Computed values

According to MN15-L, BaO₆RhSi [P312, no. 149] has a net magnetization of 0.31 μB/atom. According to AM05, Co₅Mo [P6̄2m, no. 189] has a net magnetization of 0.65 μB/atom. According to r²SCAN, GeO₄V [I4̄, no. 82] has a net magnetization of 0.17 μB/atom. At the HSE level, iron monoboride [Cmcm, no. 63] (remark: doubtful: the run may have ended in a false, metastable or unconverged electronic or spin state) shows a net magnetization of 1.31 μB/atom. In the lab, FeB (Pnma) shows a net moment of 0.55 μB/atom (from magnetic isotherms, on a polycrystal).